DFT results

At the PBE0@PBE level, the (100) surface of Cs2S3 (Cmc21) (7.6 Å film) shows an electron affinity of 1.74 eV.

At the vdW-DF2 level, FeLiI4 (C2/m, No. 12) shows a magnetic moment of 0.73 μB/atom.

According to PBEsol, InAl3P2Sb2 (010) (Cm, No. 8) (10.6 Å film) has an ionization potential of 5.03 eV.

At the SCAN level, neutral v(V) in In3Cu3VTi (P4mm, No. 99) (32-atom cell) shows a density of states within about 0.4 eV of the Fermi level of 0.521 states/eV per atom, a spin polarisation near the Fermi level of 2.71 %, a net spin moment of the cell of 6.901 μB and a largest spin moment on one atom of 2.099 μB.

According to HSE06@PBE, orthorhombic SnCd2O4 has a calculated band gap of 2.01 eV.

According to MACE-MPA-0 (machine-learned potential), Al(Ge) (site 3 of 3) in Ge3Si5 (P3m1, No. 156) (1 in 12) has a substitution energy of 0.35 eV.

At the PBE level, Pb substituting for Ga (site 1 of 3) in InGa3Al2As6 (P3m1) (1 in 12) (remark: doubtful) shows a net spin moment of the cell of 0.407 μB and a largest spin moment on one atom of 0.040 μB.

At the WC level, WMoSi4 (Cmmm) (remark: doubtful: it includes the strain energy of another functional's geometry) shows a formation energy of -0.48 eV/atom.

According to PBEsol, a (010) film of Mg2SrBa (about 8 Å thick (on the ordered crystal's own axes), with La for the outermost Ba) has a work function of 2.55 eV.

At the HSE06 level, zinc-blende SiGe (110) (F-43m, No. 216) (7.9 Å film, hydrogen-capped) shows an electron affinity of 3.06 eV.

At the LDA level, HFeSe2 (Pnnm) shows a magnetic moment of 0.21 μB/atom.

In the lab, ZnS (F-43m) shows a = 5.41 Å (cubic, 300 K) and a density of 4 g/cm³ (sphalerite, natural, 1.18 wt% Fe). At the PBE level, zinc-blende ZnS (F-43m, No. 216) shows a lattice constant a of 5.445 Å, a density of 4.009 g/cm³, a mean distance to the nearest neighbour of 2.358 Å and a mean distance from Zn to its 4 nearest neighbours of 2.358 Å.

At the optB88-vdW level, AlScN2 (11-20) (R-3m, No. 166) (9.1 Å film) shows an ionization potential of 4.08 eV.

As measured, undoped ZrBaO3 (perovskite, Pm-3m) has a band gap of 5.0 eV (powder, optical spectroscopy). At the LAK level, a substitutional vanadium impurity at the Zr site in cubic ZrBaO3 (1 in 8) shows a calculated widest gap near the Fermi level of 1.780 eV and a calculated gap between filled and empty levels of 0.000 eV.

At the PW91 level, neutral V(Hf) (next to 4 N and 3 O) in Hf2N2O (C2/m, No. 12) (30-atom cell) shows a net spin moment of the cell of 2 μB and a largest spin moment on one atom of 0.445 μB.

In the lab, Co (cubic close-packed (fcc), nanocrystalline, Fm-3m) shows an ordered moment of 1.8 μB (film, 21.6 nm, for Co, 300 K, SQUID magnetometry). According to LDA, β-Co has a density of states within about 0.4 eV of the Fermi level of 1.140 states/eV per atom, a spin polarisation near the Fermi level of -60.46 % and a largest spin moment on one atom of 1.666 μB.

At the LDA (VWN) level, I(Te) (next to 3 Bi) in BiSbSeTe2 (R3m, No. 160) (under +1.5% of biaxial strain in the (0001) plane, 25% I) shows a calculated gap between filled and empty levels of 0.000 eV.

According to LDA, Bi(Nb) in WNbS4 (P-6m2, No. 187) (1 in 4) (remark: doubtful: it includes the strain energy of another functional's geometry) has a substitution energy of 5.40 eV.

According to r2SCAN+D3(BJ), a sheet of NbTa3S8 (P-3m1, No. 164) (2 layers) has a mean distance to the nearest neighbour of 2.465 Å, a height between the outermost atoms of 8.984 Å and a mean spacing of the layers of 5.941 Å.

According to vdW-DF-cx, a sheet of MoWS3Se (Pm, No. 6) (2 layers) (remark: doubtful) has an ionization potential of 5.56 eV.

Measurements on bulk Sb2SeTe2 (R-3m) find a band gap of 0.34 eV (296 K, optical transmission). According to PBE+D3(BJ), a sheet of Sb2SeTe2 (R3m, No. 160) (2 layers) has a calculated smallest direct gap of 0.394 eV.

At the PBE level, RuZrSi2 (Pmc2_1, No. 26) shows a density of states within about 0.2 eV of the Fermi level of 0.467 states/eV per atom.

At the PBE level, Zr6CO (P312) (remark: doubtful: it includes the strain energy of another functional's geometry) shows a formation energy of -0.94 eV/atom.

According to MACE-MPA-0+D3(BJ) (machine-learned potential), MnPbCl2I2 (P2/m, No. 10) has a lowest optical phonon at the zone centre (negative if imaginary) of 47.46 cm⁻¹.

According to r2SCAN, L12 AuCu3 (111) (6.4 Å film) (remark: doubtful: the k-mesh, or the interpolation on it, may be too coarse) has a density of states within about 0.2 eV of the Fermi level of 0.477 states/eV per atom.

At the LDA level, SnPbS2 (10-10) (R-3m, No. 166) (7.1 Å film) shows an ionization potential of 5.17 eV.

At the LDA level, a neutral P-on-Hf antisite in TiP-type HfP (P63/mmc) (32-atom cell) shows a density of states within about 0.4 eV of the Fermi level of 0.296 states/eV per atom.

At the PET-MAD-S 1.6 (machine-learned potential) level, Si2GeSn (11-20) (P3m1, No. 156) (6.1 Å film, hydrogen-capped) shows a surface energy relative to the bulk and H2 molecules of 0.285 J/m².

According to PET-MAD-S 1.6 (machine-learned potential), chalcopyrite GaAgSe2 (110) (I-42d, No. 122) (4.3 Å film) has a surface energy of 0.31 J/m2.

At the revPBE level, a sheet of Pt3SeS5 (remark: doubtful) shows an electron affinity of 4.39 eV.

At the PBEsol level, Al2IrFe (Fm-3m, No. 225) (remark: doubtful) shows a density of states within about 0.4 eV of the Fermi level of 0.613 states/eV per atom and a spin polarisation near the Fermi level of -20.50 %.

According to PBE+D3(BJ), a sheet of FeS (P4/nmm, No. 129) (4 layers) (remark: doubtful) has a cleavage energy of 0.54 J/m2.